## ordered Ga0.2Al0.8P0.4Sb0.6 (space group No. 160)
PBEsol results
volume: 25 Å³ per atom

## 2H-AlP
GFN1-xTB (tight binding) results
volume: 22 Å³ per atom

## Cu2InScO4 (space group P-3m1)
PBEsol results
volume: 13 Å³ per atom

## ZrTi2VC2N2 (space group No. 10)
MACE-MPA-0 (machine-learned potential) results
volume: 10 Å³ per atom

## AlBN2 (space group No. 156)
PBEsol results
volume: 8 Å³ per atom

## TiVO4 (space group No. 65)
MACE-MPA-0 (machine-learned potential) results
volume: 11 Å³ per atom

## ordered GaTe0.5Se0.375S0.125 (space group No. 156)
PET-OMat-S+D3(BJ) (machine-learned potential) results
volume: 27 Å³ per atom

## AgInS2 (space group No. 12)
PBEsol results
volume: 19 Å³ per atom
lab value: AgInS2 (R-3m): volume 19.76 Å³/atom (diffraction)